First-principles data

Q: What does DFT-r2SCAN give for neutral V_Al (site 4 of 4) in GaAl₄B₃N₈ (Cm) (cell size N_atoms = 32)?
A: The calculated widest DOS gap near the Fermi level E_F is 2.753 eV and the calculated ε(lowest unoccupied) − ε(highest occupied) is 0.152 eV.

Task: estimate the HISS result for LuSBr (Pmmn).
Answer: calculated widest DOS gap near the Fermi level E_F 4.283 eV and calculated ε(lowest unoccupied) − ε(highest occupied) 4.283 eV

Q: What does HISS give for neutral In_P (site 4 of 7) in InGa₆P₇ (R3m) (cell size N_atoms = 42) (remark: doubtful: the moment doesn't fit the electron count, so bands are partly filled on this k-mesh)?
A: The calculated widest DOS gap near the Fermi level E_F is 0.815 eV, the calculated ε(lowest unoccupied) − ε(highest occupied) is 0.000 eV, the total magnetic moment per cell is 1 μ_B and the highest spin moment of any atom is 0.118 μ_B.

Q: What does r2SCAN+D3(BJ) give for neutral Al_Ga (site 5 of 6) in Ga₆AlBAs₈ (Pm) (cell size N_atoms = 64)?
A: The calculated widest DOS gap near the Fermi level E_F is 0.657 eV and the calculated ε(lowest unoccupied) − ε(highest occupied) is 0.657 eV.

In the lab, B2O3 (amorphous) shows an optical gap of 7.2 eV (UV absorption edge).
Task: estimate the DFT-PBEsol result for β-B2O3 (Cmc21).
Answer: calculated widest DOS gap near the Fermi level E_F 8.414 eV and calculated ε(lowest unoccupied) − ε(highest occupied) 8.414 eV

Q: What does DFT-HSE06 give for HfTi₂VO₈ (Cm) (remark: doubtful)?
A: The calculated widest DOS gap near the Fermi level E_F is 2.704 eV.

Task: estimate the DFT-r2SCAN result for neutral V_O (site 3 of 4) in Co₂P₂O₇ (cobalt(II) pyrophosphate) (P2₁/c) (cell size N_atoms = 44) (remark: not the ground state).
Answer: calculated widest DOS gap near the Fermi level E_F 1.334 eV and calculated ε(lowest unoccupied) − ε(highest occupied) 1.334 eV

Task: estimate the DFT-HSE06 result for In₆AlAs₅Sb₂ (P1).
Answer: calculated widest DOS gap near the Fermi level E_F 0.397 eV and calculated ε(lowest unoccupied) − ε(highest occupied) 0.397 eV

Q: What does HSE12s give for Hg3Zn5FeSe9 (Cm) (close pair) (remark: doubtful)?
A: The calculated widest DOS gap near the Fermi level E_F is 0.898 eV.

Task: estimate the TM result for VOF2 (Cc).
Answer: calculated widest DOS gap near the Fermi level E_F 1.726 eV and calculated ε(lowest unoccupied) − ε(highest occupied) 0.802 eV

In the lab, YNbO4 (C2/c) shows an optical gap of 4.4 eV (at an unstated temperature, from Tauc plots of transmittance, on a single crystal).
Task: estimate the HSE12 result for tetragonal yttrium niobate.
Answer: calculated widest DOS gap near the Fermi level E_F 6.062 eV and calculated ε(lowest unoccupied) − ε(highest occupied) 6.062 eV

Q: What does DFT-HSE06 give for Ni substituting for Ga in CuHg2GaSe4 (I-4) (1 in 5)?
A: The calculated widest DOS gap near the Fermi level E_F is 0.299 eV, the calculated ε(lowest unoccupied) − ε(highest occupied) is 0.299 eV, the total magnetic moment per cell is 3 μ_B and the highest spin moment of any atom is 1.525 μ_B.